DFT results

MgCN₂ in Pnma | HSE (remark: doubtful: it includes the strain energy of another functional's geometry) | formation energy -0.6 eV atom⁻¹ [observed: MgCN2 (R-3m): formation enthalpy = -61 kcal/mol (298 K)]
BaIn2Te4 in I422 | GGA-PBEsol | formation energy -0.7 eV atom⁻¹
In₃AsSb₂ in I4̄m2 | vdW-DF-cx (remark: doubtful: it includes the strain energy of another functional's geometry) | formation energy -0.1 eV atom⁻¹
ScFe₂In in Fm3̄m | RPA@PBEsol (remark: doubtful: it includes the strain energy of another functional's geometry) | formation energy 0.0 eV atom⁻¹
K2InGaH4 in Amm2 | PET-OMAD-S+D3(BJ) (machine-learned potential) | formation energy -0.2 eV atom⁻¹
KInC₂O₆ in R3̄ | SevenNet-0 (machine-learned potential) | formation energy -1.7 eV atom⁻¹
KZn₂Cd₂As₃ in R3̄m | r²SCAN | formation energy -0.3 eV atom⁻¹
ZrNbNiSi3 in Amm2 | GGA-PBEsol | formation energy -0.6 eV atom⁻¹
ordered NbRhSb₀.₂₅As₀.₇₅ in P4̄3m | GGA-PBEsol | formation energy -0.4 eV atom⁻¹
Sr₄As₂N in I4/mmm | GGA-PBEsol | formation energy -0.9 eV atom⁻¹
AgCu₂AsO₄ in Pmn2₁ | GGA-PBEsol | formation energy -0.7 eV atom⁻¹
PbV₂O₆ in C222 | WC (remark: doubtful: it includes the strain energy of another functional's geometry) | formation energy -2.1 eV atom⁻¹ [observed: PbV2O6 (Pnma): formation enthalpy = -1842 kJ/mol (room-temperature solution calorimetry)]
Sc₃ZrSb₂ in P4̄m2 | HSE (remark: doubtful: it includes the strain energy of another functional's geometry) | formation energy -0.9 eV atom⁻¹
ScHf₃Ti₂ in P6̄2m | rMS-RPBEl | formation energy 0.0 eV atom⁻¹
ordered Ge₀.₅SiSn₀.₅C in I4̄m2 | OFR2 | formation energy 0.4 eV atom⁻¹
CdPb3SeTe3 in R3m | r²SCAN | formation energy -0.5 eV atom⁻¹